MACE-MPA-0 (machine-learned potential) run on TiWGe2Si2 (C2) finished: energy of formation = -0.29 eV/atom
SevenNet-0 (machine-learned potential) run on LuAsS4 (I41/amd) finished: energy of formation = -0.75 eV/atom
rev-vdW-DF2 run on Pb₈TeSSe₆ (P2/m) (remark: doubtful: it includes the strain energy of another functional's geometry) finished: energy of formation = -0.56 eV/atom
SevenNet-l3i5 (machine-learned potential) run on W₂B (I4/mcm) finished: energy of formation = -0.30 eV/atom; vs measured: formation enthalpy -87 kJ/mol (single crystal)
PBE run on PtPdGeSi (Pmn2₁) finished: energy of formation = -0.54 eV/atom
PBEsol run on Ta₂Nb₂Mo₂C₃ (C2/m) finished: energy of formation = -0.46 eV/atom
PET-OMat-S (machine-learned potential) run on CoSn₂ (I4/mcm) finished: energy of formation = -0.07 eV/atom
PBE run on W2Si3Ge (Amm2) finished: energy of formation = -0.21 eV/atom
LDA run on ordered ZnS₀.₇₅Se₀.₂₅ (Pmm2) (remark: doubtful: it includes the strain energy of another functional's geometry) finished: energy of formation = -0.82 eV/atom
PET-MAD-S 1.6 (machine-learned potential) run on Hf₄PtCd (C2/m) finished: energy of formation = -0.40 eV/atom
PBE+D3(BJ) run on ordered Hf₀.₅Ti₀.₅Se₂ (C2/m) finished: energy of formation = -1.21 eV/atom
r²SCAN run on Y3ScCu4 (Im-3m) finished: energy of formation = -0.23 eV/atom
SCAN run on Hf₆FeSb₂ (P6̄2m) finished: energy of formation = -0.46 eV/atom
r²SCAN run on BAs (Fmm2), two-dimensional crystal, 1 layer (remark: doubtful: it includes the strain energy of another functional's geometry) finished: energy of formation = 0.32 eV/atom
PBE run on Ta₃Nb₃C₄N₂ (C2) finished: energy of formation = -0.52 eV/atom
PBEsol run on LiBaGaP₂ (I4̄m2) finished: energy of formation = -0.82 eV/atom
r²SCAN+rVV10 run on AuIn₄ (C2/m) (remark: doubtful: it includes the strain energy of another functional's geometry) finished: energy of formation = -0.09 eV/atom
LDA run on TiGe₂O₆ (C2/c) (remark: doubtful: it includes the strain energy of another functional's geometry) finished: energy of formation = -2.39 eV/atom
optB86b-vdW run on TlInS2 (I222) finished: energy of formation = -0.44 eV/atom
PBE run on beta-Sn3N4 (P63/m) finished: energy of formation = 0.33 eV/atom
MACE-MPA-0 (machine-learned potential) run on Ni₂Cu₂Al₃ (C2/m) finished: energy of formation = -0.35 eV/atom
PBE run on TiMoCu₂ (Pmn2₁) finished: energy of formation = 0.15 eV/atom
SCAN run on ordered Ge₀.₂₅Sn₀.₃₇₅Si₀.₃₇₅ (R3m) (remark: doubtful: it includes the strain energy of another functional's geometry) finished: energy of formation = 0.16 eV/atom
LDA run on NiCo₂S₄ (Fd3̄m) finished: energy of formation = -0.74 eV/atom
PBE+D3(BJ) run on ZrSeTe (P3m1), two-dimensional crystal, 1 layer finished: energy of formation = -0.98 eV/atom
PBE+D3 run on Al₃PAs₂ (P3m1) (remark: doubtful: it includes the strain energy of another functional's geometry) finished: energy of formation = -0.52 eV/atom
PBEsol run on Zr₅Te₄ (I4/m) finished: energy of formation = -0.91 eV/atom
PET-OMAD-S (machine-learned potential) run on chalcopyrite CuGaSe₂ finished: energy of formation = -0.45 eV/atom; vs measured: formation enthalpy -316.6 kJ/mol
MACE-MPA-0 (machine-learned potential) run on RuRh2Al3 (P-3m1) finished: energy of formation = -0.99 eV/atom
PBEsol run on HfSiO₄ (P2₁/c) (remark: doubtful: it includes the strain energy of another functional's geometry) finished: energy of formation = -3.07 eV/atom; vs measured: HfSiO4 (I41/amd): formation enthalpy -2050 kJ/mol (powder, 298 K, drop solution calorimetry)
r²SCAN+D3(BJ) run on 1T'-TaTe2 (C2/m), sheet, 1 layer finished: energy of formation = -0.30 eV/atom
PBE+D3(BJ) run on SiSe₂ (Ibam) finished: energy of formation = -0.39 eV/atom; vs measured: formation enthalpy -180 kJ/mol (298 K, thermochemical tables)